Computed values

rhombohedral Zr2WSiO8 (space group #160), +2.25% uniaxial deformation along [0001], cell otherwise fixed
functional: PBEsol
elastic strain energy: 5.463 meV per atom
uniaxial stress σ (positive in tension): 3.225 GPa

HfTa2NbN4 (space group P3m1)
functional: PBE
formation energy: -0.87 eV per atom

fluorite iridium dioxide
functional: SevenNet-0 (machine-learned potential)
volume: 10.0 Å³/atom
experiment: IrO2 (P42/mnm): volume = 10.68 Å³/atom (diffraction)

hexagonal TiMoS4 (space group #187), at 4 GPa
functional: LDA
electronic density of states at the Fermi level N(E_F): 0.303 states/eV per atom

Pb2TiSnO6 (space group Amm2)
functional: PBEsol+U
remark: doubtful
direction-averaged hole mass m_h (harmonic mean): 0.690 m_e

tetragonal SnSi4C5 (space group #82)
functional: PBE
remark: doubtful
effective mass of electrons: 0.30 m_e

trigonal TiNbCrN3 (space group #164), P-3m1 configuration, 33% heteroatomic pairs
functional: PBEsol
volume: 9.4 Å³/atom

rhombohedral Ta2Si3C3Sn2 (space group #160)
functional: rev-vdW-DF2
crystallographic density D_x: 7.799 g/cm³
average nearest-neighbour interatomic distance: 2.151 Å
a-axis length: 3.130 Å
unit cell dimension c: 54.18 Å
average Ta-site bond length (first coordination sphere): 2.973 Å

orthorhombic Ga2B2N3As (space group #25)
functional: rVV10
volume: 14.8 Å³/atom

trigonal Ti4Ga2CN (space group #164)
functional: SevenNet-0 (machine-learned potential)
K_0: 150 GPa

orthorhombic VNbO4 (space group #65)
functional: PBEsol
volume: 10.8 Å³/atom

hexagonal ThIrAl (space group #189)
functional: r2SCAN
crystallographic density D_x: 12.10 g/cm³
average nearest-neighbour interatomic distance: 2.806 Å
a-axis length: 7.181 Å
unit cell dimension c: 4.162 Å
⟨d⟩ from the Al site to its 12 NNs: 3.047 Å
experiment: a = 7.176 Å (Fe2P type, along a)

beta-indium monoselenide
functional: LDA
volume: 28.0 Å³/atom

Zr3S2Se4 (space group P-3m1), on the lattice of Pt3S2Se4
functional: RPBE
near-Fermi-level density of states (DOS, window half-width ≈ 0.2 eV): 0.155 states/eV per atom

tetragonal SrAg2Zn2 (space group #139)
functional: LDA
near-Fermi-level density of states (DOS, window half-width ≈ 0.2 eV): 0.450 states/eV per atom

monoclinic In6AlAs5Sb2 (space group #8), uniaxial [010] strain of -1%
functional: PBEsol
a-axis length: 14.47 Å
length of lattice vector b: 4.307 Å
unit cell dimension c: 13.09 Å
crystallographic density D_x: 5.460 g/cm³
average nearest-neighbour interatomic distance: 2.614 Å
minimum distance from Sb to its nearest neighbors: 2.670 Å

monoclinic Ba4GaTaO8 (space group #12)
functional: PBE
direction-averaged hole mass m_h (harmonic mean): 3.342 m_e

trigonal Nb3CN2 (space group #164), +2.4% equibiaxial strain in (0001)
functional: PBEsol
near-Fermi-level density of states (DOS, window half-width ≈ 0.2 eV): 0.479 states/eV per atom
elastic strain energy: 16.57 meV per atom
mean in-plane stress σ_∥ (positive = tensile): 10.56 GPa

orthorhombic IrCoNiSi6 (space group #44)
functional: LDA
computed band-gap energy: 0.00 eV

monoclinic Mg3ZnO4 (space group #8)
functional: PBEsol
formation energy: -2.43 eV per atom

monoclinic HfZrTi2Si4 (space group #6), +1.2% equibiaxial strain in (001)
functional: revTPSS
computed band-gap energy: 0.00 eV

hexagonal W3ReS8 (space group #187), at 0.5 GPa
functional: SCAN
near-Fermi-level density of states (DOS, window half-width ≈ 0.4 eV): 0.209 states/eV per atom
DOS spin polarization near E_F: 32.70 %
maximum atom-resolved spin moment: 0.537 μ_B

Sn (space group Fm-3m)
functional: GFN1-xTB (tight binding)
relative energy ΔE (β-Sn structure = 0): -578.2 meV per atom

cubic BaTiO3 (space group Pm-3m), +3% biaxial strain in the (001) plane
functional: GW (G0W0@PBE)
computed band-gap energy: 2.77 eV
experiment: unstrained BaTiO3 (Pm-3m): band gap = 3.41 eV (thermal gap from high-temperature equilibrium conductivity (above 600 C), conductivity minimum vs PO2)